DFT results

r2SCAN+rVV10 run on CsNaSr2Ru6As6 (P4mm) finished: compression modulus = 44 GPa
r2SCAN run on Nb₇IrBa₈K₈S₃₂ (Pm) finished: density ρ = 3.34 g/cm³, energy relative to the most stable decomposition products = 32 meV per atom, cohesive energy Ec = 4.64 eV per atom
r2SCAN run on CuCa₄NaRb₂I₁₂ (C2/m) finished: mean atomic volume = 43.5 Å³/atom
r2SCAN run on W₂PtMgY₂O₁₂ (P2₁) finished: formation enthalpy = -2.62 eV per atom
r2SCAN run on ReLiO₃ (Im3̄) finished: net spin moment = 0.00 μB per atom
HSE06 run on ZnAl4As4Se (R3m) finished: calculated smallest valence-to-conduction band separation at the same k-point = 2.48 eV, calculated fundamental gap including spin–orbit effects = 2.03 eV
HSE06 run on TaHfO₃N (P2₁/c) finished: formation enthalpy = -2.83 eV per atom
HSE06 run on iron(III) oxide (C2/m) finished: calculated smallest valence-to-conduction band separation at the same k-point = 3.20 eV, density ρ = 4.81 g/cm³, energy relative to the most stable decomposition products = 29 meV per atom; vs experimental value: Fe2O3 (corundum, R-3c): smallest direct gap 2.58 eV (photoelectrochemical spectral response); Fe2O3 (haematite (α), R-3c): density 5.3 g/cm³
r2SCAN run on Pt2Al (I4/mmm) finished: formation enthalpy = -0.87 eV per atom; vs experimental value: Pt2Al (Pmma): formation enthalpy -264 kJ/mol (quoted from the de Boer 1988 and Pretorius 1991 compilations)
r2SCAN run on VSbO₅ (P4₁2₁2) finished: density ρ = 3.86 g/cm³, energy relative to the most stable decomposition products = -40 meV per atom, cohesive energy Ec = 5.05 eV per atom
r2SCAN+rVV10 run on LiMgAs (F-43m) finished: calculated smallest valence-to-conduction band separation at the same k-point = 2.38 eV
r2SCAN run on Sr16Bi7PdSc7HfO48 (P-1), (010) surface (remark: may be polar) finished: surface energy σ = 1.31 J m-2